{"compound": "1T-PdTe2", "method": "r2SCAN+rVV10", "volume [Å³ per atom]": 24.5, "lab value": "volume 23.90 Å³/atom (113 K, diffraction)"}
{"compound": "intermetallic KAu2In3", "space_group": "P6/mmm", "method": "GGA-PBEsol", "volume [Å³ per atom]": 24.9}
{"compound": "CoAl(BO3)2", "space_group": "R-3", "method": "r²SCAN", "volume [Å³ per atom]": 7.9}
{"compound": "ordered Mg0.125Cd0.875Te", "space_group": "F-43m", "method": "r2SCAN+rVV10", "volume [Å³ per atom]": 34.4}
{"compound": "lanthanum rhenium oxide (La4Re6O19)", "space_group": "I23", "method": "r²SCAN", "volume [Å³ per atom]": 12.8}
{"compound": "CdGa12P12S", "space_group": "R3", "method": "r2SCANh", "volume [Å³ per atom]": 20.5}
{"compound": "Na4Sn2P2Cl3", "space_group": "R-3m", "method": "r²SCAN", "volume [Å³ per atom]": 22.9}
{"compound": "thorium tungsten nitride (ThWN3)", "space_group": "Pm-3m", "method": "r²SCAN", "volume [Å³ per atom]": 12.5}
{"compound": "SiAs3", "space_group": "R-3m", "method": "r²SCAN", "volume [Å³ per atom]": 26.1}
{"compound": "cobalt gallium arsenide (CoGaAs)", "space_group": "F-43m", "method": "r²SCAN", "volume [Å³ per atom]": 14.7}
{"compound": "gadolinium bismuth titanium oxide (GdBiTi2O7)", "space_group": "P21", "method": "r2SCAN+U", "volume [Å³ per atom]": 12.2}
{"compound": "CaHf2O2N2", "space_group": "R-3m", "method": "rev-vdW-DF2", "volume [Å³ per atom]": 12.5}
{"compound": "strontium zinc nitride (SrZn2N2)", "space_group": "P-3m1", "method": "HSE", "volume [Å³ per atom]": 13.4}
{"compound": "FeSbO4", "space_group": "I41md", "method": "HSE", "volume [Å³ per atom]": 11.0}
{"compound": "intermetallic Ni2Zn2Ga", "space_group": "P-3m1", "method": "r²SCAN", "volume [Å³ per atom]": 13.5}
{"compound": "Sr3CuO4F", "space_group": "P4/mbm", "method": "r2SCAN+U", "volume [Å³ per atom]": 14.2}
{"compound": "Hg2SiSe4", "space_group": "I-4", "method": "r2SCAN+rVV10", "volume [Å³ per atom]": 25.8}
{"compound": "zirconium tin oxide (Zr3SnO8)", "space_group": "Pc", "method": "HSE", "volume [Å³ per atom]": 11.7}
{"compound": "RbCo2Sb2", "space_group": "I4/mmm", "method": "r²SCAN", "volume [Å³ per atom]": 25.8}
{"compound": "Ra6TmAc(BO3)6", "space_group": "R-3", "method": "PBE0", "volume [Å³ per atom]": 15.7}
{"compound": "iridium platinum antimonide (IrPtSb3)", "space_group": "R-3", "method": "r²SCAN", "volume [Å³ per atom]": 22.6}
{"compound": "Li3MgNiO2F3", "space_group": "P4/nmm", "method": "r²SCAN", "volume [Å³ per atom]": 8.6}
{"compound": "BeGeN2", "space_group": "P-4m2", "method": "r²SCAN", "volume [Å³ per atom]": 9.2}
{"compound": "Li2AuTaTe4", "space_group": "Pma2", "method": "r²SCAN", "volume [Å³ per atom]": 34.0}
{"compound": "ordered AgIn0.5Ga0.5Te2", "space_group": "I-42m", "method": "HSE06+D3", "volume [Å³ per atom]": 30.7}
{"compound": "thorium nickel germanide (Th3Ni4Ge4)", "space_group": "Immm", "method": "r²SCAN", "volume [Å³ per atom]": 18.6}
{"compound": "CuS", "space_group": "F-43m", "system": "no spin", "method": "r2SCAN+rVV10", "volume [Å³ per atom]": 17.0, "lab value": "CuS (P63/mmc): volume 16.82 Å³/atom (55 K, diffraction)"}
{"compound": "scandium nitride (Sc8N7)", "space_group": "Fm-3m", "method": "r²SCAN", "volume [Å³ per atom]": 12.2}
{"compound": "magnesium titanium aluminum boride (Mg2TiAlB8)", "space_group": "P6/mmm", "method": "r²SCAN", "volume [Å³ per atom]": 9.0}
{"compound": "AlGe2AsO8", "space_group": "Immm", "method": "r²SCAN", "volume [Å³ per atom]": 9.1}
{"compound": "Sc3SiB5", "space_group": "P-62m", "method": "r2SCAN+rVV10", "volume [Å³ per atom]": 11.0}
{"compound": "nickel palladium oxide (NiPd4O5)", "space_group": "Cccm", "method": "r2SCAN+U", "volume [Å³ per atom]": 12.2}